First-principles data

Crystal, Symmetry, Case, Method, Remark, Result, experiment
KInI₃, R3̄, -, DD-PBE0, -, calculated energy band gap 1.44 eV, -
Sc₄Ru, R3̄m, -, r²SCAN, -, E_form -0.26 eV atom⁻¹, -
VSnIrS₆, Cm, -, r²SCAN+D3(BJ), doubtful: the gap is so narrow that the bands may be inverted, CBM effective mass 1.02 m_0, -
Mo₂Ni, I4/mcm, "biaxial ε∥ = +0.8%, (001) plane", LDA, -, electronic DOS in a window of about ±0.2 eV centered on the Fermi energy 1.067 states/eV per atom, -
CaSc₂Pt₃, P4/mmm, -1.5% axial strain in the [001] direction, GGA-PBEsol, -, volume 18.3 A^3/atom, -
GaVSe4, Pnc2, -, r²SCAN, -, E_form -0.47 eV atom⁻¹, -
RhPtAl₂, Fm3̄m, in the unit cell of RhNiAl₂, r²SCAN, -, mean distance to the closest neighbouring atom 2.539 Å; mean bond length between the Pt site and its 8 nearest neighbours 2.539 Å, -
YCd₃, Cmcm, at p = 2 GPa, PET-OMat-S (machine-learned potential), -, volume 24.4 A^3/atom, YCd3 (Cmcm) at ambient pressure: volume = 23.13 Å³/atom (diffraction)
YScC₃N₆, Cm, -, DD-PBE0, -, calculated energy band gap 3.51 eV, -
C₁₄H₁₀N₄Se₄, P1̄, -, LDA, doubtful: it includes the strain energy of another functional's geometry, E_form 0.09 eV atom⁻¹, -
NbW₂Mo₄, C2/m, -, CHGNet 0.3.0 (machine-learned potential), -, volume 16.3 A^3/atom, -
RbMnBi, P4/nmm, -, r²SCAN, not the ground state, net spin moment 1.66 Bohr magnetons per atom, -
In2AlP2As, P3m1, -1.6% biaxial strain in the (0001) plane, HSE, -, calculated min. direct gap 1.395 eV; orientationally averaged effective hole mass (harmonic average) 0.235 m_0; strain energy per atom 6.288 meV atom⁻¹; mean in-plane stress σ∥ (positive = tensile) -2.530 GPa, -
Mo, Fm3̄m, -, PBEsol+SOC, -, calculated energy band gap 0.00 eV, "Mo (Im-3m): band gap = 0 eV (a metal, no gap)"
BaCuAlF₆, P312, at p = 1.5 GPa, HSE, -, unit-cell parameter a 5.467 Å; lattice parameter c 5.238 Å; ρ_calc 4.186 g/cm3; mean distance to the closest neighbouring atom 1.945 Å; mean bond length between the Cu site and its 6 nearest neighbours 2.233 Å, -
Co₂Sn₃, P4̄c2, -, GGA-PBEsol, doubtful, spin polarisation in the vicinity of the Fermi level -11.36 %; largest local magnetic moment (spin contribution) 0.500 μ_B, -